Computed values

F3 Ga1 V1 [Pm-3m], -2% equibiaxial strain in (001) | PBEsol+DMFT | theoretical E_gap: 2.66 eV
WMnFeZn [F-43m] | r²SCAN (remark: doubtful) | volume per atom: 13.6 Å³/atom
CoPd [Pmma], -3% biaxial strain in the (001) plane | GGA-PBEsol | total magnetic moment per atom: 1.11 Bohr magnetons per atom [measured: unstrained CoPd (Fm-3m): saturation moment per atom 1.16 μB (extrapolated to 0 K and infinite field, magnetic induction)]
Y3Tl [Pm-3m], +1.5% biaxial strain in the (111) plane | OFR2 | density of states within about 0.2 eV of the Fermi energy: 1.530 states/eV per atom | Fermi velocity averaged over the Fermi surface: 2.162 10⁵ m/s | elastic strain energy: 3.684 meV atom⁻¹ | mean in-plane stress σ∥ (positive = tensile): 1.404 GPa
orthorhombic CsPbBr3, [001] axis strained uniaxially by +1% | MACE-MPA-0 (machine-learned potential) | volume per atom: 41.0 Å³/atom [measured: unstrained CsPbBr3 (Pnma): volume 39.83 Å³/atom (diffraction)]
Ag1 Al2 Li1 Se4 [I-42m] | r²SCAN | frequency of the lowest Γ-point optical mode (negative values denote imaginary frequencies): 48.89 cm^-1
Au2 Fe1 Mn5 N2 [I4/mmm] | v2-sregTM | total magnetic moment per atom: 1.99 Bohr magnetons per atom
Al2 Te3 [I4_1md], [110] axis strained uniaxially by +2.4% | HSE | theoretical lowest direct band-gap energy E_dir: 2.521 eV | elastic strain energy: 1.096 meV atom⁻¹ | uniaxial stress (+ tensile, − compressive): 0.443 GPa [measured: unstrained Al2 Te3 (hexagonal, P63mc): band gap 2.2 eV]
Hg4ZnSeTe4 [I-4m2] | Stillinger-Weber (force field) | K0: 46 GPa
MgAg2GeTe4 [Ama2] | r²SCAN | energy relative to the I-42m ordering: -4.721 meV atom⁻¹
CrBiTe2 [R-3m], at 4.5 GPa | HSE | theoretical E_gap: 0.00 eV
Ba1 O6 Pb1 Sn2 [Amm2], -1% equibiaxial strain in (001) | GGA-PBEsol (remark: doubtful) | directional harmonic mean hole mass ⟨1/mh*⟩⁻¹: 1.207 m0
As1 K2 O4 Y1 [P2/m] | r²SCAN | theoretical E_gap: 1.80 eV
V2CoNiSi2 [P-4m2] | GGA-PBEsol | volume per atom: 13.1 Å³/atom
cubic double perovskite Sr2CrNbO6, ↑↓↑↓ spin stacking of (001) planes | mTASK | theoretical E_gap: 2.31 eV [measured: Sr2CrNbO6 (Fm-3m): band gap 2.36 eV (diffuse reflectance)]
Ag1 Al1 Ge1 S4 [I-4], [001] axis strained uniaxially by +2% | r²SCAN (remark: doubtful) | CBM effective mass: 1.08 m0
Al3 S2 [R-3m] | HSE | volume per atom: 16.9 Å³/atom
Be4 Cd1 S3 Te2 [Imm2], shear strain of +2.25% between the [001] and [100] directions | HSE | mean nearest-neighbour distance: 2.244 angstrom | min. Cd–1NN distance: 2.526 angstrom | d_max from Cd to its first coordination shell: 2.772 angstrom
Rh1 V1 [Cmmm], -3% equibiaxial strain in (001) | GGA-PBEsol | volume per atom: 12.7 Å³/atom [measured: unstrained Rh1 V1 (P4/mmm): volume 13.58 Å³/atom (diffraction)]
MgCd3Te4 [R3m] | HSE | length of lattice vector a: 4.625 angstrom | lattice constant c: 45.23 angstrom | D_calc: 5.184 g/cc | mean nearest-neighbour distance: 2.824 angstrom
Ba1 In6 Sn2 [P4/mmm] | GGA-PBEsol | frequency of the lowest Γ-point optical mode (negative values denote imaginary frequencies): 21.12 cm^-1
Ag5Cu3 [P2/m] | EAM (force field) | G_VRH: 29.84 GPa | E_Hill: 82.41 GPa | Poisson's ratio νH in the Hill approximation: 0.381 | longitudinal wave velocity of the polycrystalline aggregate: 3.977 km s⁻¹ | isotropic aggregate VS: 1.744 km s⁻¹ | elastic Debye temperature θD: 235.4 K
Ca1 Mg1 O10 V4 [Amm2] | PBEsol+DMFT | max. long-lived d moment (PM state): 1.024 Bohr magnetons | maximum equal-time d-shell moment: 1.595 Bohr magnetons
β-KrF2 [P4_2/mnm], under 2 GPa | HSE06+D3 | theoretical E_gap: 5.00 eV